{"formula": "ZnSiO3", "sg": "Imm2, No. 44", "case": "-1% uniaxial strain along [010]", "xc": "PET-OMAD-S (machine-learned potential)", "E(ε) − E(0) [meV per atom]": 0.845, "uniaxial tensile stress (negative in compression) [GPa]": -3.027}
{"formula": "Cs2AgCrCl6", "sg": "P-3m1", "case": "+1% uniaxial strain along [11-20]", "xc": "GGA-PBE", "largest on-site spin moment [Bohr magnetons]": 2.866, "E(ε) − E(0) [meV per atom]": 0.086, "uniaxial tensile stress (negative in compression) [GPa]": 0.162}
{"formula": "SrSc2TiO6", "sg": "R32, No. 155", "xc": "GGA-PBEsol", "calculated energy band gap [eV]": 2.32}
{"formula": "Li6MnCl8", "sg": "Fm-3m", "xc": "PET-OMat-S (machine-learned potential)", "bulk modulus K [GPa]": 26}
{"formula": "Rh2O3(II)-type In2O3", "xc": "r²SCAN", "atomic volume [Å³ per atom]": 12.4, "measured": "In2O3 (R-3c): volume 12.61 Å³/atom (diffraction)"}
{"formula": "A15 Ti3Hg", "sg": "Pm-3n", "xc": "RPBE", "density of states within about 0.2 eV of the Fermi energy [states/eV per atom]": 0.855}
{"formula": "Pb2ZrTiO6", "sg": "I4mm, No. 107", "xc": "PBE0", "calculated minimum direct band gap [eV]": 4.463}
{"formula": "La2NP", "sg": "R-3m, No. 166", "case": "-3% biaxial strain in the (0001) plane", "xc": "GGA-PBEsol", "remark": "doubtful", "density of states within about 0.2 eV of the Fermi energy [states/eV per atom]": 0.200}
{"formula": "Nb2CoAlS2", "sg": "Pm, No. 6", "case": "-1.5% uniaxial strain along [100]", "xc": "GGA-PBE", "first-shell Nb bond distance (max.) [angstrom]": 2.784, "mean transverse strain ε_trans [%]": 0.364}
{"formula": "In4Al2P5As", "sg": "Pm, No. 6", "xc": "HSE06@PBE", "calculated minimum direct band gap [eV]": 1.485}
{"formula": "Sc2TiSiO7", "sg": "Cm, No. 8", "case": "-2.4% biaxial strain in the (001) plane", "xc": "GGA-PBE", "cell length a [angstrom]": 6.310, "b [angstrom]": 8.561, "unit cell dimension c [angstrom]": 5.110, "density [g/cm³]": 3.406, "mean nearest-neighbour distance [angstrom]": 1.782, "minimum distance from O to its nearest neighbors [angstrom]": 1.623}
{"formula": "YGa2BN4", "sg": "P3m1", "xc": "GGA-PBE", "harmonic mean of the directional hole effective masses [m0]": 0.748}
{"formula": "FePtPdNi", "sg": "Cmmm, No. 65", "case": "+1.5% biaxial strain in the (001) plane", "xc": "GGA-PBE", "cell length a [angstrom]": 7.612, "b [angstrom]": 10.98, "unit cell dimension c [angstrom]": 2.670, "density [g/cm³]": 12.38, "mean nearest-neighbour distance [angstrom]": 2.614, "minimum distance from Ni to its nearest neighbors [angstrom]": 2.572}
{"formula": "InGa2As3", "sg": "P3m1, No. 156", "case": "-0.8% biaxial strain in the (10-10) plane", "xc": "GGA-PBEsol", "E(ε) − E(0) [meV per atom]": 1.275, "direction-averaged in-plane stress σ_ip (positive for tension) [GPa]": -1.007}
{"formula": "GeSn2N4", "sg": "P21/m", "case": "+3.6% shear strain between [100] and [010]", "xc": "LDA", "electron band mass [m0]": 0.14}
{"formula": "BeZn3S4", "sg": "P3m1", "xc": "r²SCAN", "electron band mass [m0]": 0.23}
{"formula": "Sr2HfTiO6", "sg": "Pmm2, No. 25", "xc": "GGA-PBEsol", "atomic volume [Å³ per atom]": 12.9}
{"formula": "CdS", "sg": "P63/mmc", "case": "+1% uniaxial strain along [11-20]", "xc": "MACE-MPA-0+D3(BJ) (machine-learned potential)", "atomic volume [Å³ per atom]": 20.2, "measured": "unstrained CdS (F-43m): volume 24.81 Å³/atom (diffraction)"}
{"formula": "CoNi6Al", "sg": "P4/mmm, No. 123", "xc": "GGA-PBE", "atomic volume [Å³ per atom]": 11.1}
{"formula": "CuZnO2", "sg": "P3m1, No. 156", "xc": "MACE-MPA-0 (machine-learned potential)", "atomic volume [Å³ per atom]": 12.1}
{"formula": "Ge3Si", "sg": "P3m1, No. 156", "xc": "GGA-PBEsol", "ΔH_f [eV per atom]": 0.02}
{"formula": "AgNiVO4", "sg": "Pnma, No. 62", "xc": "PBE+U", "net magnetic moment μ [Bohr magnetons per atom]": 0.00}
{"formula": "MgH2MoO5", "sg": "P-1, No. 2", "case": "+1% uniaxial strain along [001]", "xc": "MACE-MPA-0+D3(BJ) (machine-learned potential)", "E(ε) − E(0) [meV per atom]": 0.356, "uniaxial tensile stress (negative in compression) [GPa]": 0.918}
{"formula": "Ca3Co2TiO8", "sg": "P2_1, No. 4", "xc": "PBE+U", "cell length a [angstrom]": 5.506, "b [angstrom]": 5.445, "unit cell dimension c [angstrom]": 11.32, "β (conventional cell) [°]": 90.20}
{"formula": "Zr4InAlN2", "sg": "P-6m2, No. 187", "xc": "SCAN", "calculated energy band gap [eV]": 0.00}
{"formula": "GaAlP2", "sg": "R3m", "case": "+3.6% biaxial strain in the (0001) plane", "xc": "GGA-PBEsol", "relative change in the (0001) interplanar spacing [%]": -1.718}
{"formula": "SrPbZr2O6", "sg": "Pmm2, No. 25", "xc": "MACE-MPA-0+D3(BJ) (machine-learned potential)", "ΔH_f [eV per atom]": -3.04}
{"formula": "TiPdSi2", "sg": "Pmn2_1, No. 31", "case": "+3% uniaxial strain along [100]", "xc": "GGA-PBE", "first-shell Ti bond distance (max.) [angstrom]": 3.385, "mean transverse strain ε_trans [%]": -1.224}
{"formula": "gamma-Ge3N4", "xc": "WC", "atomic volume [Å³ per atom]": 10.0}
{"formula": "Na3Gd3GaAs4", "sg": "P6_3mc, No. 186", "xc": "PBE+U", "atomic volume [Å³ per atom]": 24.9}
{"formula": "YAl5N6", "sg": "P2/m, No. 10", "xc": "GGA-PBEsol", "harmonic mean of the directional hole effective masses [m0]": 0.512}
{"formula": "LiAg7O4", "sg": "R-3m, No. 166", "xc": "MACE-MPA-0 (machine-learned potential)", "c44 [GPa]": 5.13, "Poisson's ratio (Voigt–Reuss–Hill average)": 0.462, "longitudinal sound speed in the polycrystalline material [km s⁻¹]": 3.200, "S-wave velocity of the polycrystalline material [km s⁻¹]": 0.855, "Θ_D (elastic) [K]": 110.8}